At the GGA-PBE level, MgCdAl4O8 (F-43m) (biaxially strained by +1.5% in the (001) plane) shows an energy relative to the unstrained cell of 2.732 meV/atom and a mean in-plane stress, positive in tension of 2.966 GPa.
At the LDA (VWN) level, MgMnF4 (Cmmm) (+3% [010] uniaxial strain, lateral dimensions fixed) shows a net magnetic moment of 0.83 μB per atom.
According to PBE+rVV10L, a nanosheet of Bi2Te2Se has an electron affinity of 4.58 eV.
According to r²SCAN, CdSnGe2O7 (C2) (-1% uniaxial strain along [100]) has a longest distance from O to its first shell of neighbours of 1.766 Å and a mean transverse strain of 0.359 %.
According to GGA-PBEsol, PtCu3 (R-3m) has a density of 12.77 g/cm³, a mean distance to the nearest neighbour of 2.536 Å, a lattice constant a of 2.637 Å and a mean distance from the Pt site to its 12 nearest neighbours of 2.648 Å.
At the DFT-LDA level, RbCuMnN2 (P-4m2) (external pressure of 4.5 GPa) shows a net magnetic moment of 0.50 μB per atom.
According to GGA-PBE, tetragonal diplatinum silicide (biaxially strained by +1% in the (001) plane) has a lowest optical phonon at the zone centre (negative if imaginary) of 138.2 cm⁻¹.
At the GGA-PBE level, a nanosheet of As4Se3S3 (remark: doubtful) shows an ionization potential of 5.62 eV.
At the DFT-LDA level, AuCuSn2 (P3m1) (under uniaxial strain of +2% in the [0001] direction) shows a density of states within about 0.4 eV of the Fermi level of 0.324 states/eV per atom and a uniaxial stress, positive in tension of 2.956 GPa.
At the GGA-PBEsol level, GaAl3O6 (R3) shows a theoretical smallest direct gap of 4.860 eV. As measured, GaAl3O6 (alloy, R-3c) has a band gap of 7.88 eV (film, XPS energy-loss onset).
According to DFT-LDA, W2RuAl5 (P4/mmm) has a volume of 14.4 Å³ per atom.
According to GGA-PBE, Y3In4N7 (C2/m) (remark: doubtful: it includes the strain energy of another functional's geometry) has a formation energy of -0.60 eV per atom.
According to BLYP, MnCo3 (Pm-3m) (on the lattice of MnZn3) has a density of states within about 0.2 eV of the Fermi level of 1.687 states/eV per atom, a mean Fermi velocity of 2.127 10⁵ m/s, a spin polarisation near the Fermi level of -76.28 % and a largest spin moment on one atom of 3.412 μB. Experiment gives unstrained Co0.75Mn0.25 (alloy, Fm-3m) an ordered moment of 0.6 μB (for Co, average moment).
According to GGA-PBE, a sheet of PbZnTe2 (-0.5% biaxial strain in its plane) (remark: doubtful) has an ionization potential of 5.46 eV.
According to GGA-PBEsol, TiVO4 (Cmmm) has a density of states within about 0.2 eV of the Fermi level of 0.461 states/eV per atom, a spin polarisation near the Fermi level of 97.40 % and a largest spin moment on one atom of 0.735 μB.
At the HSE06@PBE level, SiGe5N8 (Pm) (under uniaxial strain of +2.4% in the [010] direction) shows a theoretical band gap of 3.49 eV.
According to DFT-LDA, Si4C3Ge (R3m) has a formation energy of 0.07 eV per atom.
According to DFT-LDA, Nb3MoO8 (Cmmm) has a net magnetic moment of 0.00 μB per atom.
At the GGA-PBEsol level, a nanosheet of PbHfNP (in-plane strain: +1.5%, biaxial) shows a theoretical band gap of 0.00 eV.
At the GGA-PBEsol level, TiV2Si6 (C222) shows a volume of 12.9 Å³ per atom.
At the r²SCAN level, BaCaSn2O6 (P4/mmm) (remark: doubtful) shows a hole mass (harmonic mean over directions) of 1.039 m_e.
At the DFT-LDA level, Ni3Si5P (P3m1) shows a volume of 12.8 Å³ per atom.
According to rSCAN, cubic gallium nitride has a theoretical smallest direct gap of 2.150 eV. Experiment gives GaN (F-43m) a band gap of 3.3 eV (zincblende, 0 K, direct).
At the PET-OMAD-S (machine-learned potential) level, Ga2Al4As3Sb3 (Cm) (biaxially strained by -0.75% in the (100) plane) shows an energy relative to the unstrained cell of 0.764 meV/atom and a mean in-plane stress, positive in tension of -0.636 GPa.
At the GGA-PBEsol level, beta-tridymite SiO2 (P63/mmc) (-0.8% uniaxial strain along [0001]) shows a mean transverse strain of 0.217 %.
At the PET-OMAD-S (machine-learned potential) level, YSc2N3 (Immm) (external pressure of 4 GPa) shows a volume of 12.0 Å³ per atom.
According to PBE0@PBE, Na2Ba6BiAsO12 (R-3) has a theoretical band gap of 4.47 eV.
According to GGA-PBEsol, TiSi (Cmmm) (-0.8% uniaxial strain along [001]) has a longest distance from Si to its first shell of neighbours of 2.795 Å and a mean transverse strain of 0.321 %.
According to GGA-PBE, Ti4Si3Ge (P2/m) (under uniaxial strain of +1.5% in the [100] direction) has a lattice constant a of 4.430 Å, a lattice constant b of 3.646 Å, a lattice constant c of 7.563 Å, a density of 4.754 g/cm³, a mean distance to the nearest neighbour of 2.613 Å and a shortest distance from Si to its first shell of neighbours of 2.589 Å.
According to GGA-PBE, Mo2GeSn (P3m1) has a formation energy of 0.44 eV per atom.
According to DFT-LDA, VNbC2 (P-6m2) (biaxially strained by -3% in the (0001) plane) has a theoretical band gap of 0.00 eV.
At the revPBE level, PbTiS3 (Pm-3m) (external pressure of 3 GPa) shows a volume of 21.6 Å³ per atom.